With r²SCAN+rVV10, we obtain for Cl_Se in ordered MgSe0.5Te0.5 (R3m) (1/16 substitution) a calculated largest E_g near the Fermi energy of 2.215 eV and a calculated energy separation between the highest filled and lowest empty states of 0.000 eV.
Calculations on AgNCO (P21/m) with HSE06+D3(BJ) yield a calculated largest E_g near the Fermi energy of 4.475 eV and a calculated energy separation between the highest filled and lowest empty states of 4.475 eV.
With GW (G₀W₀@r²SCAN), we obtain for Cs2Li3GaO4 (Ibam) a calculated largest E_g near the Fermi energy of 6.221 eV and a calculated energy separation between the highest filled and lowest empty states of 6.221 eV.
With LDA, we obtain for MnSeO4 (Pnma) (remark: not the ground state) a calculated largest E_g near the Fermi energy of 0.872 eV and a calculated energy separation between the highest filled and lowest empty states of 0.872 eV.
Calculations on Co_Ti in TiVO3 (titanium vanadium oxide) (R-3) (1/8 substitution) with r²SCAN (remark: doubtful: the run may have ended in a false, metastable or unconverged electronic or spin state) yield a calculated largest E_g near the Fermi energy of 0.399 eV and a calculated energy separation between the highest filled and lowest empty states of 0.000 eV.
Calculations on Cu4Mg2Si2S2SbTe5 (P1) (pair in the middle configuration) with HSE06 yield a calculated largest E_g near the Fermi energy of 1.189 eV and a calculated energy separation between the highest filled and lowest empty states of 0.000 eV.
With MGGAC, we obtain for Pb_Y in scheelite-type VYO4 (1/8 substitution) a calculated largest E_g near the Fermi energy of 1.819 eV and a calculated energy separation between the highest filled and lowest empty states of 0.000 eV. Experiment gives undoped VYO4 (I41/amd) a band gap of 3.8 eV.
Calculations on neutral v_H (site 3 of 4) in H8CdCuO4Cl4 (P-1) (36-site supercell) with PBEsol yield a calculated largest E_g near the Fermi energy of 2.299 eV and a calculated energy separation between the highest filled and lowest empty states of 0.291 eV.
Calculations on Mg2Cd3Se2Te3 (I-4m2) with DD-PBE0 yield a calculated largest E_g near the Fermi energy of 2.099 eV and a calculated energy separation between the highest filled and lowest empty states of 2.099 eV.
Calculations on neutral Va_O (next to 2 Ta and 1 V) in VTaO4 (vanadium tantalum oxide) (I41md) (36-site supercell) with HSE06 yield a calculated largest E_g near the Fermi energy of 0.578 eV, a calculated energy separation between the highest filled and lowest empty states of 0.537 eV, a total magnetization of the cell of 14 Bohr magnetons and a max. atomic spin moment m_s of 2.057 Bohr magnetons.
Calculations on a neutral P vacancy (site 5 of 5) in Ga6AlP5As2 (Cm) (42-atom cell) with HSE06 yield a calculated largest E_g near the Fermi energy of 0.755 eV, a calculated energy separation between the highest filled and lowest empty states of 0.458 eV, a total magnetization of the cell of 1 Bohr magnetons and a max. atomic spin moment m_s of 0.166 Bohr magnetons.
With r²SCAN-L, we obtain for Al2In2PAs3 (Pmm2) a calculated largest E_g near the Fermi energy of 1.199 eV and a calculated energy separation between the highest filled and lowest empty states of 1.199 eV.
Calculations on Co substituting for Cd in chalcopyrite CdGeP2 (I-42d) (1 in 10) with HSE06 yield a calculated largest E_g near the Fermi energy of 1.691 eV, a calculated energy separation between the highest filled and lowest empty states of 1.691 eV, a total magnetization of the cell of 3 Bohr magnetons and a max. atomic spin moment m_s of 2.497 Bohr magnetons. In the lab, undoped CdGeP2 (I-42d) shows a band gap of 1.8 eV.
Calculations on neutral Zn_S (next to 1 Cd and 3 Zn) in Zn3CdS2Te2 (Pm) (32-site supercell) with HSE06 yield a calculated largest E_g near the Fermi energy of 0.336 eV and a calculated energy separation between the highest filled and lowest empty states of 0.336 eV.
Calculations on Cu_Zn (site 5 of 5) in Zn5Mg2S6Se (R3m) (1/15 substitution) with HSE06 (remark: doubtful: the run may have ended in a false, metastable or unconverged electronic or spin state) yield a calculated largest E_g near the Fermi energy of 2.589 eV, a calculated energy separation between the highest filled and lowest empty states of 0.000 eV, a total magnetization of the cell of 0.000 Bohr magnetons and a max. atomic spin moment m_s of 0.076 Bohr magnetons.
With HSE06, we obtain for neutral v_Zn in Zn2CdSeTe2 (I-4m2) (30-site supercell) a calculated largest E_g near the Fermi energy of 1.748 eV and a calculated energy separation between the highest filled and lowest empty states of 0.000 eV.